Task: estimate the r2SCAN+U result for Rb2VO3 (Cmce).
Answer: calculated energy gap 1.25 eV

Task: estimate the r²SCAN result for LaHg2 (P6/mmm).
Answer: average volume per atom 26.5 Å³ per atom
In experiments on it, the volume is 25.83 Å³/atom (diffraction).

Q: What does r²SCAN give for Dy5Ru2Te2 (Cmcm)?
A: The K0 is 63 GPa.

Task: estimate the Boltzmann equation in the hybrid HSE06, with Sr's mass set to 300 result for SrV4O10 (P-1) (temperature: 300, mass of: Sr, mass: 300.0) (remark: without scattering by spins).
Answer: average lattice thermal conductivity at 300 K from the Boltzmann transport equation (HSE06, mass of one element changed) 2.20 W/m-K, lattice thermal conductivity along the most conductive direction at 300 K from the Boltzmann transport equation (HSE06, atomic mass of one element changed) 2.73 W/m-K, lattice thermal conductivity along the least conductive direction at 300 K (BTE, HSE06, atomic mass of one element changed) 1.27 W/m-K, κph along the most conductive direction divided by κph along the least conductive at 300 K (Peierls–Boltzmann equation, HSE06, one element's mass artificially changed) 2.14, average isotopically pure lattice thermal conductivity at 300 K (BTE, HSE06, atomic mass of one element changed) 2.21 W/m-K and a-axis lattice thermal conductivity at 300 K (BTE, HSE06, atomic mass of one element modified) 2.60 W/m-K

Q: What does r²SCAN give for the Mg4AgZn (211) surface (I422)?
A: The surface energy is 0.83 J/m^2.

Task: estimate the HSE06 result for Ba6HfO8 (Fm-3m) (temperature: 300).
Answer: κL,c (300 K, BTE, HSE06) 1.70 W/m-K

Task: estimate the r²SCAN result for Li3MoO4 (P-1).
Answer: shear modulus 63 GPa and Young's modulus 155 GPa

Task: estimate the r2SCAN+rVV10 result for Nb3P2 (Pnma).
Answer: net magnetization 0.00 Bohr magnetons per atom

Q: What does r²SCAN give for MnCoSi2 (P2_1)?
A: The K0 is 206 GPa.

Q: What does r²SCAN give for CaCuGe (P-6m2)?
A: The calculated energy gap is 0.00 eV.

Task: estimate the HSE06 result for BaMg2Sb2 (P-3m1).
Answer: calculated minimum direct band gap 2.11 eV

Q: What does a calculation of effective masses (r2SCAN on HSE06's structure, without spin-orbit coupling) give for HfSnO4 (P2/c)?
A: The electron density-of-states effective mass is 0.50 mₑ, the valence-band DOS effective mass is 4.50 mₑ, the avg. mh* is 2.83 mₑ, the closest approach in energy of the next band to the lowest conduction band in the vicinity of the CBM is 1.12 eV, the smallest principal value of the conduction-band effective mass tensor is 0.40 mₑ and the electron effective mass in the heaviest direction is 0.90 mₑ.

Q: What does r²SCAN give for YbB12 (Fm-3m)?
A: The largest atomic magnetic moment is 0.31 Bohr magnetons, the magnetization is 0.00 T, the unsigned degree of spin polarisation at EF is 0.00 % and the ferromagnetic stabilization energy relative to the lowest competing magnetic order is -5 meV per magnetic atom.

Q: What does phonons alone in r2SCAN, at 300 K give for SrAg6Si2 (P4/mmm)?
A: The electron λ_mfp (300 K, r2SCAN, any SOC correction applied) is 14.4 nm and the electron-phonon resistivity ρe-ph at T = 300 K is 11.16 μΩ-cm.

Task: estimate the r2SCAN+rVV10 result for Zr3C2 (R-3m).
Answer: largest atomic magnetic moment 0.09 Bohr magnetons, magnetization 0.00 T, unsigned degree of spin polarisation at EF 0.00 % and ferromagnetic stabilization energy relative to the lowest competing magnetic order -12 meV per magnetic atom

Task: estimate the r2SCAN+rVV10 result for LiTa3O8 (C2/c).
Answer: shear modulus 71 GPa and Young's modulus 180 GPa